crystal, symmetry, system, theory, remark, result, measured
L12 Fe3Ge, -, "Cu at the Fe position, on 1 of 24 sublattice sites", DFT-r2SCAN, -, lattice constant a 3.668 Å; mean distance from the doped site to its 12 nearest neighbours 2.596 Å; change in volume per atom 0.132 %, -
ordered Hg0.5Zn0.5Se0.25Te0.75, Pm, "P at the Se position (site 1 of 2), on 1 of 4 sublattice sites", DFT-r2SCAN, -, lattice constant a 7.633 Å; lattice constant b 4.328 Å; lattice constant c 14.70 Å; mean distance from the doped site to its 4 nearest neighbours 2.405 Å; change in volume per atom -1.483 %, -
LiSe2TlZn, P3m1, "In at the Tl position, 25% In doping", r²SCAN+rVV10, -, lattice constant a 4.128 Å; lattice constant c 7.949 Å; mean distance from the doped site to its 9 nearest neighbours 3.397 Å; change in volume per atom 0.035 %, -
B2CLu, Pbam, -, DFT-r2SCAN, -, lattice constant a 6.667 Å; lattice constant b 6.768 Å; lattice constant c 3.576 Å, "a = 6.743 Å (single-crystal and powder X-ray diffraction, on the paper's own axes)"
BiTi6Zn, Pm-3, "Sb at the Bi position, on 1 of 4 sublattice sites", DFT-r2SCAN, -, lattice constant a 5.163 Å; mean distance from the doped site to its 12 nearest neighbours 2.870 Å; change in volume per atom -0.629 %, -
Ge4La2Pd3Ti, P-4m2, -, DFT-r2SCAN, -, lattice constant a 4.296 Å; lattice constant c 10.73 Å, -
Ga2LaNiRu, P4/nmm, -, DFT-r2SCAN, -, lattice constant a 4.408 Å; lattice constant c 9.347 Å; density 8.013 g/cm³; mean distance to the nearest neighbour 2.575 Å; shortest distance between two atoms 2.428 Å, -
TiNb2, Cmcm, -, DFT-r2SCAN, -, lattice constant a 3.337 Å; lattice constant b 13.11 Å; lattice constant c 4.832 Å; density 7.341 g/cm³; mean distance to the nearest neighbour 2.714 Å; shortest distance between two atoms 2.693 Å, -
HfPt2Ni, P4/mmm, "Au substituting for Ni, 25% Au", DFT-r2SCAN, -, lattice constant a 3.976 Å; lattice constant c 3.919 Å; mean distance from the doped site to its 12 nearest neighbours 2.847 Å; change in volume per atom 3.066 %, -
O6Ta2V, P42/mnm, "Co at the vanadium position, on 1 of 4 sublattice sites", DFT-r2SCAN, not the ground state, lattice constant a 4.767 Å; lattice constant c 9.108 Å; mean distance from the doped site to its 6 nearest neighbours 2.107 Å; change in volume per atom -0.252 %, -
calcium tungstate (CaWO4), I41/amd, "F at the O position, on 1 of 24 sublattice sites", DFT-HSE06, -, lattice constant a 7.372 Å; lattice constant c 6.733 Å; mean distance from the doped site to its nearest neighbour 2.009 Å; change in volume per atom 0.343 %, -
Al4NiPt3, P4/mmm, -, DFT-r2SCAN, -, lattice constant a 5.982 Å; lattice constant c 3.080 Å; density 11.33 g/cm³; mean distance to the nearest neighbour 2.583 Å; mean distance from Pt to its 8 nearest neighbours 2.640 Å, -
Cd3Se2Te, Imm2, "Bi substituting for Se, 1 in 10", DFT-r2SCAN, -, lattice constant a 4.484 Å; lattice constant b 13.25 Å; lattice constant c 6.344 Å; mean distance from the doped site to its 4 nearest neighbours 2.842 Å; change in volume per atom 1.780 %, -
Bi2Ge3O9, P63/m, "As substituting for O (next to 1 Ge), 1 in 18", DFT-HSE06, -, lattice constant a 7.200 Å; lattice constant c 10.49 Å; mean distance from the doped site to its nearest neighbour 2.369 Å; change in volume per atom 8.412 %, -
Cu2O4Sc, C2/c, "Mg at the Sc position, on 1 of 4 sublattice sites", DFT-r2SCAN, -, lattice constant a 7.741 Å; lattice constant b 9.349 Å; lattice constant c 5.443 Å; mean distance from the doped site to its 8 nearest neighbours 2.272 Å; change in volume per atom -0.558 %, -
ordered Cd0.75Zn0.25S0.25Se0.75, P3m1, "Te at the Se position (site 2 of 3), on 1 of 12 sublattice sites", DFT-r2SCAN, -, lattice constant a 4.211 Å; lattice constant c 13.96 Å; mean distance from the doped site to its 4 nearest neighbours 2.764 Å; change in volume per atom 1.387 %, -
Nb3Si2, P4/mbm, -, DFT-PBEsol, -, lattice constant a 6.702 Å; lattice constant c 3.476 Å, -
BiCO3, -, 2D slab, DFT-r2SCAN, -, lattice constant a 5.046 Å; height between the outermost atoms 3.096 Å, -
ordered Ta0.5Nb0.5C, P-6m2, "Mn at the Nb position, on 1 of 8 sublattice sites", DFT-r2SCAN, -, lattice constant a 3.691 Å; lattice constant c 4.416 Å; mean distance from the doped site to its 5 nearest neighbours 2.157 Å; change in volume per atom -0.523 %, -
cubic BaFeO3, Pm-3m, "Lu at the Ba position, on 1 of 8 sublattice sites", DFT-PBEsol, -, lattice constant a 3.870 Å; mean distance from the doped site to its 12 nearest neighbours 2.641 Å; change in volume per atom -1.637 %, -
Al3As3Ga4P4, Imm2, -, DFT-r2SCAN, -, lattice constant a 3.930 Å; lattice constant b 3.930 Å; lattice constant c 38.81 Å, -
C4CuSc8, P-1, -, DFT-r2SCAN, -, lattice constant a 3.381 Å; lattice constant b 8.243 Å; lattice constant c 8.243 Å, -
ordered Mg0.2Zn0.8Te, I-4m2, -, DFT-r2SCAN, -, lattice constant a 4.362 Å; lattice constant c 31.08 Å, -
CaP2Pd4, P42/mnm, "La at the Ca position, 12.5% La doping", DFT-r2SCAN, -, lattice constant a 7.831 Å; lattice constant c 3.687 Å; mean distance from the doped site to its 20 nearest neighbours 3.312 Å; change in volume per atom 0.586 %, -